Simulation summary

tetragonal SnCs2BrI5 (I4mm) was studied in PET-OMAD-S (machine-learned potential), where its average volume per atom equals 41.8 Å³ per atom. In5Sb4Bi (Imm2) (+1.5% biaxial strain in the (001) plane) was studied in DFT (PBEsol), where its lattice parameter a equals 4.728 Å, its b-axis length equals 23.55 Å, its c-axis length equals 6.423 Å, its density ρ equals 5.900 g/cm^3, its mean distance to the closest neighbouring atom equals 2.844 Å and its minimum first-shell distance around In equals 2.835 Å. rhombohedral PbEuSeTe (R3m) (under biaxial strain of +1.5% in the (0001) plane) was studied in DFT (PBEsol), where its average volume per atom equals 31.1 Å³ per atom. Within r2SCAN meta-GGA, orthorhombic vanadium tungsten silicide (VWSi4) (Cmmm) (+0.5% [100] uniaxial strain) is found to have a lattice parameter a of 4.511 Å, a b-axis length of 7.773 Å, a c-axis length of 4.482 Å, a density ρ of 7.335 g/cm^3, a mean distance to the closest neighbouring atom of 2.566 Å and a minimum first-shell distance around V of 2.575 Å. tetragonal V2OTeI2 (P4mm) (under an applied pressure of 8 GPa) was studied in r²SCAN+rVV10, where its lattice parameter a equals 3.810 Å, its c-axis length equals 8.263 Å, its density ρ equals 6.912 g/cm^3, its mean distance to the closest neighbouring atom equals 2.448 Å, its minimum first-shell distance around V equals 1.926 Å and its longest V–X distance (X = first-shell neighbor) equals 1.926 Å. orthorhombic tantalum niobium nitride (TaNbN2) (Imm2) (under biaxial strain of +3% in the (001) plane) was studied in DFT (PBEsol), where its elastic strain energy equals 46.00 meV atom⁻¹ and its avg. in-plane stress (+ = tension) equals 22.30 GPa. Within r2SCAN meta-GGA, gallium phosphide (GaP) is found to have a compression modulus of 90 GPa. Experiment gives it a bulk modulus of 89.3 GPa. zinc selenide (ZnSe) (ε = +2% along [111], all other strain components zero) was studied in DFT (PBEsol), where its lowest optical-branch frequency at the BZ center (negative for an imaginary mode) equals 199.6 cm⁻¹. Within DFT (PBE), InSc3N4 (C2/m) is found to have a calculated bandgap energy of 0.96 eV. CdCl2-type NiCl2 (R-3m) (under biaxial strain of +1% in the (0001) plane) was studied in HSE06 hybrid DFT, where its magnetic moment equals 0.67 μB per atom. Within PET-OMat-S (machine-learned potential), tetragonal EuLaP2O8 (I-4m2) is found to have an average volume per atom of 13.7 Å³ per atom. orthorhombic zirconium vanadium nitride (ZrV4N5) (Immm) (+2.4% [100] uniaxial strain) was studied in r2SCAN meta-GGA, where its calculated bandgap energy equals 0.00 eV. Within r2SCAN meta-GGA, cubic Mg2Ge is found to have a polycrystalline shear modulus in the Voigt-Reuss-Hill approximation of 49.58 GPa, a VRH Young's modulus of 114.7 GPa, a single-crystal elastic constant C11 of 124.2 GPa, a single-crystal elastic constant C12 of 21.48 GPa and a single-crystal elastic constant C44 of 48.44 GPa. When it is measured, the shear modulus is 46.8 GPa (Voigt average from measured stiffnesses), the C11 is 117.9 GPa, the C12 is 23 GPa (sound velocities) and the C44 is 47 GPa (single crystal, 298 K, adiabatic). Within DFT (PBEsol), a two-dimensional structure of Sb2Se2Te (biaxially strained in plane by +1.5%) is found to have a mean distance to the closest neighbouring atom of 2.906 Å, a vertical height h between the lowest and highest atoms of 6.824 Å, a minimum first-shell distance around Sb of 2.806 Å and a longest Sb–X distance (X = first-shell neighbor) of 2.995 Å. Within rVV10, GeBi2Te4 (R3m) (+1.5% biaxial strain in the (0001) plane) is found to have an ε⊥ (normal to the (0001) plane) of -1.612 %. Within optB86b-vdW, cubic Ti (Im-3m) is found to have an average volume per atom of 16.7 Å³ per atom. Experimentally, Ti (Im-3m) has a volume of 17.68 Å³/atom (298 K, diffraction). trigonal cadmium zinc sulfide (CdZnS2) (P3m1) was studied in Stillinger-Weber (force field), where its average volume per atom equals 22.2 Å³ per atom. Within r2SCAN meta-GGA, tetragonal strontium zirconium oxide (SrZrO3) (P4/mbm) (remark: doubtful: it includes the strain energy of another functional's geometry) is found to have a total-energy difference E − E_Pm-3m of -33.41 meV atom⁻¹. NbMoS4 (R3m) (+0.8% uniaxial strain along [1-100]) was studied in DFT-LDA, where its calculated bandgap energy equals 0.00 eV. Within optB88-vdW, hcp Al is found to have a lowest optical-branch frequency at the BZ center (negative for an imaginary mode) of 110.7 cm⁻¹. Within DFT-LDA, SnSi4C5 (I-4m2) is found to have a directionally averaged hole effective mass (harmonic mean) of 0.525 mₑ. Within PET-OMAD-S+D3(BJ) (machine-learned potential), rhombohedral CdGeBr6 (R3) is found to have a formation energy from the elements of -0.86 eV/atom. monoclinic platinum nickel titanium silicide (PtNi3Ti2Si2) (Pm) was studied in DFT (PBEsol) (remark: doubtful: it includes the strain energy of another functional's geometry), where its formation energy from the elements equals -0.68 eV/atom. A two-dimensional structure of copper iodide (CuI) was studied in r2SCAN meta-GGA, where its valence band maximum below the vacuum level equals 4.96 eV. Within DFT (PBEsol), rhombohedral hafnium zirconium nitride (Hf4ZrN5) (R-3m) (under an applied pressure of 3 GPa) is found to have an average volume per atom of 11.3 Å³ per atom. rhombohedral Pb2SeTe (R-3m) (+1% biaxial strain in (0001), no Poisson relaxation) was studied in r2SCAN meta-GGA (remark: without LO-TO splitting), where its maximum zone-center phonon frequency (no LO-TO splitting) equals 121 cm⁻¹. BaCaZr2O6 (P4/mmm) was studied in DFT (PBEsol), where its calculated bandgap energy equals 3.16 eV. rhombohedral Zr4GeO10 (R-3m) was studied in rigid-ion Morse (force field), where its single-crystal elastic constant C44 equals 231.2 GPa, its ν_VRH equals 0.299, its polycrystalline longitudinal elastic wave velocity vl equals 8.765 km/s, its aggregate shear-wave velocity VS equals 4.693 km/s and its θD^el equals 709.6 K. Within DFT-LDA, rock-salt InN (Fm-3m) (+1.5% [001] uniaxial strain) (remark: doubtful: the result may owe much to the strain of another method's geometry) is found to have a N(E) within ~0.2 eV of EF of 0.044 states/eV per atom. Within WC, tetragonal InGaBi2 intermetallic (P4/mmm) (under biaxial strain of +1.5% in the (001) plane) is found to have a calculated bandgap energy of 0.00 eV. VHfSSe3 (P3m1) (+1% uniaxial strain along [11-20]) was studied in PBE+D3(BJ), where its mean lateral strain ε_lat equals -0.202 %. Within rSCAN, trigonal Cd2SeTe (P3m1) is found to have a calculated bandgap energy of 0.61 eV.